Computed values

Crystal, Symmetry, Case, Method, Remark, Theoretical E_gap [eV], lab value
Cs12ScIr3F28, Immm, -, HSE06 hybrid DFT, -, 0.00, -
InSb3Se6, "P2_1/m, no. 11", -, G0W0 with spin-orbit coupling, -, 0.71, -
Sr3Ga3Ge2NbO14, "P321, no. 150", -, r2SCAN meta-GGA, -, 4.05, -
Cu8ScIn7Se8S8, "C2, no. 5", -, r2SCANh, -, 1.15, -
Nb5Ni4P4, "I4/m, no. 87", -, r2SCAN meta-GGA, -, 0.00, -
monoclinic In2Ge2O7, -, -, HSE06 hybrid DFT, -, 3.86, band gap 4.43 eV
ZrNbO4F, "P222_1, no. 17", -, DD-r2SCANH with spin-orbit coupling, -, 5.65, -
β-Mg2P2O7, -, -, HSE06 hybrid DFT, -, 7.56, -
In2GeSe, I-42d, -, QSGW, -, 0.49, -
SrSn2O3, "Pcca, no. 54", -, G0W0 with spin-orbit coupling, -, 3.74, -
KPrPdO3, "C2/m, no. 12", -, GW (G0W0 from r2SCAN), 4f levels left out, 2.36, -
Cs2HgSiTe4, "I-42m, no. 121", -, HSE06 hybrid DFT, -, 1.65, -
CrB-type NbB, Cmcm, -, r2SCAN meta-GGA, -, 0.00, "band gap 0 eV (B_f, a metal, no gap)"
B2 GdCd, -, -, r2SCAN meta-GGA, -, 0.00, -
CuAu-ordered CuAlSe2, P-4m2, -, an optimally tuned hybrid with spin-orbit coupling, -, 2.14, "CuAlSe2 (chalcopyrite, I-42d): band gap 2.67 eV"
Li2In2SiS6, "Cc, no. 9", -, HSE06 hybrid DFT, -, 3.24, band gap 3.61 eV (powder)
AcNbO4, Cmc21, -, GW (G0W0 from r2SCAN), -, 4.55, -
BiAsO4, "I4_1/a, no. 88", -, HSE06 hybrid DFT, -, 4.41, -
ScAlB3, "Cmcm, no. 63", -, r2SCAN meta-GGA, -, 0.00, -
Sc7Pt2S2, "Imm2, no. 44", -, HSE06 hybrid DFT, -, 0.00, -
Ta2Te3, "C2/m, no. 12", -, optB86b-vdW, -, 0.00, -
Eu2MgGa3, "Cm, no. 8", -, HSE06 hybrid DFT, -, 0.00, -
Mg2ZnTe3, "Cc, no. 9", start: r²SCAN, GW (G0W0 from r2SCAN), -, 3.53, -
Y3ScO6, "Ia-3, no. 206", -, HSE06 hybrid DFT, -, 5.37, -